First-principles data

B5N3PAs in Imm2, at 2 GPa by GW (G0W0@HSE06) -> calculated band gap Eg 1.58 eV
Ti6InBi in P-6m2 by SCAN+rVV10 -> density of electronic states g(E) within roughly 0.2 eV on either side of the Fermi level 1.112 states/eV per atom
ScAlRu2 in Fm-3m by HSE -> density of electronic states g(E) within roughly 0.4 eV on either side of the Fermi level 0.670 states/eV per atom
KLiSe in P4/nmm, pressurized to 1.5 GPa by GGA-PBEsol -> ΔV/V -4.954 %
Ni3SbSn2 in P6/mmm by N12 -> volume 16.7 Å³/atom
Nb4S7Se in Cm by r²SCAN+D3(BJ) -> density of electronic states g(E) within roughly 0.4 eV on either side of the Fermi level 0.632 states/eV per atom
BaSrTiSe4 in P21/m by r²SCAN -> electron band mass 1.39 m0
Mo4Ni3 in P6/mmm by GGA-PBEsol -> bulk modulus 271 GPa
SrMg3La2 in P4/mmm by r²SCAN+SOC -> volume 33.3 Å³/atom
NaBr in P42/mnm by GGA-PBEsol -> softest optical mode frequency at q = 0 (negative if unstable) 14.47 1/cm, average ε∞ 2.281, long-wavelength index of refraction (isotropic average) 1.510, birefringence Δn (ne − no) -0.001; vs measured: NaBr (Fm-3m): electronic permittivity 2.6, refractive index 1.609 (at 5000 nm)
ordered PtGeTe0.5S0.5 in P2_1 by evGW@r²SCAN -> calculated band gap Eg 0.88 eV
La2ScAu in P4mm by GGA-PBEsol -> density of electronic states g(E) within roughly 0.2 eV on either side of the Fermi level 1.358 states/eV per atom, Fermi-surface average of vF 2.769 10⁵ m/s, isotropically averaged Drude plasma energy 4.057 eV, Drude plasma frequency for light polarized in the basal plane 4.305 eV, intraband plasma frequency ωp (E ∥ c) 3.510 eV, direction-averaged ρλ 10.83 10⁻¹⁶ Ω m²
ordered K2S0.5Se0.5 in C2/m by r²SCAN-L (remark: doubtful: it includes the strain energy of another functional's geometry) -> formation energy -1.07 eV atom⁻¹
SrMg4 in I4/m by HSE -> volume 28.3 Å³/atom; vs measured: SrMg4 (P63/mmc): volume 30.15 Å³/atom (diffraction)
ordered ZnSe0.5S0.25Te0.25 in Pm by Stillinger-Weber (force field) (remark: doubtful: it includes the strain energy of another functional's geometry) -> formation energy referenced to the Pmm2 phases of Zn4Se3Te and Zn4S3Te -3.211 meV per atom
Hf2Al in I4/mcm by r²SCAN+rVV10 -> volume 20.0 Å³/atom